First-principles data

Within r2SCAN meta-GGA, TiNbBi2 (space group P4mm) is found to have an e-ph-limited resistivity at 300 K, minimised over current direction of 11.65 μΩ cm, an electrical resistivity anisotropy ratio (max/min) of 19.41, a phonon-limited resistivity at 77 K from the Ziman formula (r2SCAN) of 3.16 μΩ cm, a r2SCAN phonon-limited TCR at 300 K of 0.355 % per K, a Drude mean free time of electrons at 300 K from the r2SCAN functional of 23.6 fs and an intraband plasma energy at the r2SCAN level of 3.49 eV.
Within r2SCAN meta-GGA, zirconium nitride (space group P63/mmc) is found to have an e-ph-limited resistivity at 300 K, minimised over current direction of 9.24 μΩ cm, an electrical resistivity anisotropy ratio (max/min) of 3.76, a phonon-limited resistivity at 77 K from the Ziman formula (r2SCAN) of 1.31 μΩ cm, a r2SCAN phonon-limited TCR at 300 K of 0.445 % per K, a Drude mean free time of electrons at 300 K from the r2SCAN functional of 10.3 fs and an intraband plasma energy at the r2SCAN level of 5.12 eV. When ZrN (Fm-3m) is measured, the plasma energy is 8.07 eV (film, 295 K, Drude-Lorentz fit to published optical spectra).
Within r2SCAN meta-GGA, Na4Ag3Al10Si4 (space group I4/mmm) (spin-orbit: if heavy) is found to have an e-ph-limited resistivity at 300 K, minimised over current direction of 17.55 μΩ cm, an electrical resistivity anisotropy ratio (max/min) of 384.53, a phonon-limited resistivity at 77 K from the Ziman formula (r2SCAN, including any spin-orbit correction) of 3.73 μΩ cm, a r2SCAN Drude scattering time τ of electrons at 300 K, including any SOC correction of 14.8 fs, a plasma frequency (r2SCAN, with any SOC correction) of 3.55 eV and a 300 K resistivity of 8-nm-wide square nanowires from r2SCAN, corrected for spin-orbit interaction where applicable of 33.2 μΩ cm.
Within r2SCAN meta-GGA, TiNbMo2N2 (space group P4mm) (spin-orbit: if heavy) is found to have an e-ph-limited resistivity at 300 K, minimised over current direction of 15.44 μΩ cm, an electrical resistivity anisotropy ratio (max/min) of 2.38, a phonon-limited resistivity at 77 K from the Ziman formula (r2SCAN, including any spin-orbit correction) of 1.96 μΩ cm, a (1/ρ)(dρ/dT) of the phonon-limited resistivity at 300 K in r2SCAN with any SOC correction of 0.403 % per K, a r2SCAN Drude scattering time τ of electrons at 300 K, including any SOC correction of 10.3 fs and a plasma frequency (r2SCAN, with any SOC correction) of 4.98 eV.
HfMnCo4 (space group F-43m) was studied in DFT (PBEsol), where its e-ph-limited resistivity at 300 K, minimised over current direction equals 27.53 μΩ cm, its average current spin polarisation with electron–phonon scattering alone equals 65 %, its unsigned mean current spin polarisation with phonon scattering alone equals 65 % and its maximum spin polarization of the phonon-limited current over all directions equals 65 %.
Sc2Mg12N3 (space group P-3m1) was studied in DFT (PBEsol), where its e-ph-limited resistivity at 300 K, minimised over current direction equals 8.53 μΩ cm, its electrical resistivity anisotropy ratio (max/min) equals 63.86, its phonon-limited electrical resistivity at 77 K from the Ziman formula equals 1.51 μΩ cm, its phonon-limited TCR at 300 K equals 0.382 % per K, its electron mean free time in the Drude model at 300 K equals 19.6 fs and its plasma frequency (PBEsol) equals 4.44 eV.
Within DFT (PBEsol), Co2FeSi (space group Fm-3m) is found to have an e-ph-limited resistivity at 300 K, minimised over current direction of 7.02 μΩ cm, an average current spin polarisation with electron–phonon scattering alone of 95 %, an unsigned mean current spin polarisation with phonon scattering alone of 95 % and a maximum spin polarization of the phonon-limited current over all directions of 95 %.
Within DFT (PBEsol), Ca4Sc3N5 (space group R-3m) is found to have an e-ph-limited resistivity at 300 K, minimised over current direction of 4.22 μΩ cm, an electrical resistivity anisotropy ratio (max/min) of 93.86, a phonon-limited electrical resistivity at 77 K from the Ziman formula of 0.42 μΩ cm, a phonon-limited TCR at 300 K of 0.442 % per K, an electron mean free time in the Drude model at 300 K of 148.6 fs and a plasma frequency (PBEsol) of 2.29 eV.
Within r2SCAN meta-GGA, DyZrB4 (space group P6/mmm) is found to have an e-ph-limited resistivity at 300 K, minimised over current direction of 8.34 μΩ cm, an electrical resistivity anisotropy ratio (max/min) of 1.38, a phonon-limited resistivity at 77 K from the Ziman formula (r2SCAN) of 0.69 μΩ cm, a r2SCAN phonon-limited TCR at 300 K of 0.493 % per K, a Drude mean free time of electrons at 300 K from the r2SCAN functional of 18.4 fs and an intraband plasma energy at the r2SCAN level of 5.38 eV.
Within DFT (PBEsol), VMo2 (space group P-3m1) is found to have an e-ph-limited resistivity at 300 K, minimised over current direction of 4.16 μΩ cm, an electrical resistivity anisotropy ratio (max/min) of 1.28, a phonon-limited electrical resistivity at 77 K from the Ziman formula of 0.44 μΩ cm, a phonon-limited TCR at 300 K of 0.396 % per K, an electron mean free time in the Drude model at 300 K of 19.1 fs and a plasma frequency (PBEsol) of 7.26 eV.
ScMnPd2 (space group P4/mmm) was studied in DFT (PBEsol), where its e-ph-limited resistivity at 300 K, minimised over current direction equals 7.39 μΩ cm, its unsigned mean current spin polarisation with phonon scattering alone equals 0.00 % and its maximum spin polarization of the phonon-limited current over all directions equals 0.00 %.